DFT results

Crystal  Symmetry  System  expt.  Theory  Remark  Result
YSc2In2N5  Immm  -  -  DFT-PBE  -  ΔHf -0.9 eV/atom
silver lead oxide Ag₂PbO₂  C2/c, no. 15  -2% uniaxial strain parallel to [100]  -  WC  doubtful  harmonic average of the effective mass of holes over crystal directions 0.977 m0
magnesium oxide MgO  -  -  volume = 9.35 Å³/atom (300 K, diffraction)  PET-MAD-S 1.6 (machine-learned potential)  -  V/N 9 Å3/atom
titanium silicide TiSi₂  Immm, no. 71  -  TiSi2 (Fddd): volume = 14.14 Å³/atom (diffraction)  r²SCAN+D3(BJ)  -  V/N 14 Å3/atom
aluminum niobium oxide AlNbO₄  P4̄m2, no. 115  -  -  DFT-PBE  -  V/N 10 Å3/atom
Sc2GaAlO6  R3  -  -  SevenNet-0 (machine-learned potential)  -  bulk modulus 197 GPa
α-AlF3  R-3c  at 6 GPa  -  DFT-PBE  -  relative volume change -12.61 %
MoSiC₂  P6₃mc, no. 186  -  -  DFT (LDA)  -  density of states within about 0.2 eV of the Fermi energy 0.353 states/eV per atom